DFT results

compound, symmetry, case, method, remark, result, measured
Ca2AuGa (110) surface, "P4/mmm, tetragonal", 10.1 Å thick layer, LDA, -, work function 3.2 eV, -
La2Ni3PtSi2Ge2, "I212121, orthorhombic", -, r2SCAN, -, density 8.277 g/cm³; mean distance to the nearest neighbour 2.555 Å; lattice constant a 5.869 Å; lattice constant b 5.889 Å; lattice constant c 19.75 Å; mean distance from Ge to its 4 nearest neighbours 2.443 Å, -
CoNi4Al5, "C2/m, monoclinic", -, PBEsol, -, volume 12 Å³ per atom, -
YAuAgIn, -, "(110)-oriented slab, t ≈ 10 Å, outermost Ag atoms replaced with Cd", PBEsol, -, mean distance to the nearest neighbour 2.911 Å; height between the outermost atoms 8.726 Å; distance from a replaced site to the nearest atom of the rest of the film 2.937 Å, -
NaCaCoH6, F-43m, "neutral Na vacancy, 36-atom cell", r2SCAN, -, net spin moment of the cell 1 μB; largest spin moment on one atom 0.289 μB, -
Sc3In3Ga2N8, "Cm, monoclinic", "neutral nitrogen vacancy (site 5 of 8), simulation box of 48 atoms", r2SCAN, -, mean outward shift of the defect site's first shell of neighbours 0.039 Å; largest shift of a host atom 0.165 Å, -
NbOBr2, -, two-dimensional (2D) nanosheet, HSE06, -, ionization potential 6.4 eV, -
alpha-SrTa2O6, -, "arsenic substituting for oxygen (site 2 of 4), 1 out of 24", HSE06, doubtful, calculated widest gap near the Fermi level 1.581 eV, "undoped SrTa2O6 (orthorhombic, Pnma): band gap = 4.4 eV"
Zr2V3Ir, "P63/mmc, hexagonal", -, PBEsol+DMFT, -, largest lasting moment of a d shell in the paramagnet 0.251 μB; largest instantaneous moment of a d shell 1.924 μB; mass enhancement of the quasiparticles 1.218, -
ZrSn3S4Se4, "C2/m, monoclinic", "chlorine substituting for sulfur (next to 3 Sn), 1 out of 8", r2SCAN+SOC, doubtful: it includes the strain energy of another functional's geometry, substitution energy -0.7 eV, -
21R-SiC, "R3m, rhombohedral", -, GW (G0W0@r2SCAN), -, calculated widest gap near the Fermi level 2.781 eV; calculated gap between filled and empty levels 2.781 eV, "band gap = 2.86 eV (21R, exciton energy gap, at 4.2 or 6 K)"
SrCa2WN4, "Pmn21, orthorhombic", "neutral tungsten vacancy, simulation box of 32 atoms", TPSS, -, calculated widest gap near the Fermi level 1.433 eV; calculated gap between filled and empty levels 1.433 eV, -
Sr2Ni3Pd3Sn, "P1, triclinic", -, r2SCAN, -, transverse speed of sound in a polycrystal 1.902 km/s; elastic Debye temperature 240.9 K, -
PdSi2P3, "Imm2, orthorhombic", -, rMS-RPBEl, -, density of states within about 0.4 eV of the Fermi level 0.133 states/eV per atom, -
CaTlSbCl6 (11-20) surface, "P312, trigonal", 7.0 Å thick layer, PBEsol, -, ionization potential 6.7 eV, -
YAuBi2, "C2/m, monoclinic", -, BEEF-vdW, -, density of states within about 0.4 eV of the Fermi level 0.484 states/eV per atom, -
Mg4Au2Zn, "R-3m, rhombohedral", "aluminum substituting for zinc, 1 out of 7", LDA, doubtful: it includes the strain energy of another functional's geometry, substitution energy 0.1 eV, -
La2ScPt4Ga3, "P-4m2, tetragonal", "neutral platinum vacancy (site 2 of 3), simulation box of 30 atoms", r2SCAN, -, density of states within about 0.4 eV of the Fermi level 0.636 states/eV per atom, -
L12 TiPd3, -, "cadmium substituting for palladium, 1 out of 24", PBEsol+SOC, -, density of states within about 0.4 eV of the Fermi level 1.123 states/eV per atom, -
SrPb3, "Pm-3m, cubic", -, HSE06, -, volume 31 Å³ per atom, SrPb3 (P4/mmm): volume = 30.84 Å³/atom (diffraction)
La2AuZnSi2 (11-20) surface, "P-6m2, hexagonal", 6.4 Å thick layer, r2SCAN+SOC, -, work function 3.7 eV, -
Ti3CrC4, "R-3m, rhombohedral", "neutral carbon vacancy (next to 6 Ti), relative to the pure elements, supercell of 32 atoms", PET-OMat-S (machine-learned potential), -, defect formation energy 0.7 eV, -
Ti5Nb3N8, P-1, "Mo substituting for Nb (site 1 of 2), 1 in 6", MACE-MPA-0 (machine-learned potential), -, substitution energy 1.5 eV, -
ZrTa5Mo6 (001) surface, "Immm, orthorhombic", 6.8 Å thick layer, HSE03, -, work function 4.8 eV, -
CsCO3 (11-20) surface, "R-3c, rhombohedral", 8.9 Å thick layer, PBEsol+D3, doubtful: it includes the strain energy of another functional's geometry, surface energy 0.2 J/m², -
ScSH (11-20) surface, "P-6m2, hexagonal", 6.9 Å thick layer, r2SCAN, -, electron affinity 3.7 eV, -
Ba3CrN3 (0001) surface, "P63/m, hexagonal", 8.1 Å thick layer, r2SCAN, -, surface energy 0.6 J/m², -
HfV2P, "Cmcm, orthorhombic", -, BEEF-vdW, doubtful: it includes the strain energy of another functional's geometry, energy of formation -0.8 eV per atom, -
SnSi5C4Ge2, "Pmm2, orthorhombic", "nitrogen substituting for carbon (site 1 of 4), 1 out of 16", HSE06, -, density of states within about 0.4 eV of the Fermi level 0.085 states/eV per atom, -
Sr2Au2Al, Fdd2, "(100) surface, 10.8 Å film", PBEsol, -, density of states within about 0.2 eV of the Fermi level 0.507 states/eV per atom, -
Hf2TiGe2, "P4/mbm, tetragonal", "neutral hafnium vacancy, simulation box of 30 atoms", vdW-DF3-opt1, -, density of states within about 0.4 eV of the Fermi level 0.811 states/eV per atom, -
delta′-Ti2N, "I41/amd, tetragonal", "silicon substituting for titanium, 1 out of 20", r2SCAN, -, lattice constant a 4.116 Å; lattice constant c 8.765 Å; mean distance from the doped site to its 3 nearest neighbours 1.951 Å; change in volume per atom -1.582 %, -